DFT results

CaAl<sub>2</sub>S<sub>4</sub> (calcium thioaluminate) [I422, tetragonal], +1.6% [100] uniaxial strain, lateral dimensions fixed
functional: HSEsol
computed energy gap: 4.51 eV
experimental value: unstrained CaAl2S4 (Fddd): band gap 4.63 eV (single crystal, 300 K, optical energy gap)

Ga<sub>4</sub>TeSe<sub>5</sub> [C2, monoclinic]
functional: DFT-r2SCAN
computed energy gap: 0.00 eV

MgCu2SnTe4 [I-42m]
functional: WC
lowest optical phonon frequency at Γ (imaginary shown as negative): 45.82 1/cm

cubic double perovskite strontium aluminum niobate, +3.6% [111] uniaxial strain, lateral dimensions fixed
functional: DFT-PBEsol
energy relative to the unstrained structure: 15.06 meV/atom
uniaxial stress σ (positive in tension): 11.09 GPa

MnAl<sub>6</sub>Sn<sub>2</sub> [P-62m, hexagonal]
functional: MACE-MPA-0 (machine-learned potential)
lowest optical phonon frequency at Γ (imaginary shown as negative): 61.43 1/cm

Pd<sub>2</sub>PtCd<sub>2</sub>O<sub>8</sub> [C2/m, monoclinic], at the lattice parameters of Pd<sub>2</sub>PtZn<sub>2</sub>O<sub>8</sub>
functional: DFT-PBEsol
energy at which optical absorption first reaches 10 per micrometre: 1.678 eV
reflectance R at λ = 589 nm: 29.16 %
n at 589 nm: 3.086
imaginary refractive index (589 nm): 0.855
n at 193 nm: 1.381
imaginary refractive index (193 nm): 1.637

Mg3Pt2Sn2 [R-3m]
functional: optPBE-vdW
enthalpy of formation: -0.54 eV per atom

CrFePt6 [P4/mmm], -1.6% biaxial strain in the (110) plane
functional: v2-sregTM
magnetic moment per atom: 0.94 μB/atom

MnAl<sub>12</sub> [Im-3, cubic], -1.5% isotropic strain within the (001) plane
functional: rMS-RPBEl
atomic volume: 15.7 Å³ per atom

C<sub>4</sub>H<sub>8</sub>N<sub>10</sub>O<sub>8</sub> [P-1, triclinic], at p = 1.5 GPa
functional: rVV10
remark: doubtful
directional harmonic mean hole mass ⟨1/m<sub>h</sub>*⟩⁻¹: 3.659 m0

SrPbMgH<sub>6</sub> [P3m1, trigonal], +2.4% shear deformation between [0001] and [1-100]
functional: SCAN0
computed energy gap: 3.01 eV

Ce<sub>2</sub>S<sub>2</sub>Te [I4/mmm, tetragonal]
functional: DFT-PBEsol
atomic volume: 26.5 Å³ per atom

TaPd6Zn [P4/mmm]
functional: DFT (LDA)
remark: doubtful: it includes the strain energy of another functional's geometry
enthalpy of formation: -0.49 eV per atom

Gd4SnPTe2 [Cmmm], P2/m order with 62% unlike pairs
functional: DFT-HSE06
computed energy gap: 0.00 eV

Pd7Cu [Fmmm]
functional: GFN1-xTB (tight binding)
atomic volume: 15.5 Å³ per atom

Cs<sub>2</sub>SF<sub>2</sub>Br<sub>4</sub> [I4/mmm, tetragonal]
functional: DFT-r2SCAN
conduction-band effective mass: 0.67 m0